Computed values

crystal; symmetry; case; method; volume [Å³/atom]; measured
Rh2O3(II)-type gallium oxide; -; -0.5% biaxial strain in the (010) plane; r2SCAN; 9; unstrained Ga2O3 (C2/m): volume 10.44 Å³/atom (273 K, diffraction)
titanium niobium ruthenium nitride TiNb2RuN4; P-3m1; -; r2SCAN; 10; -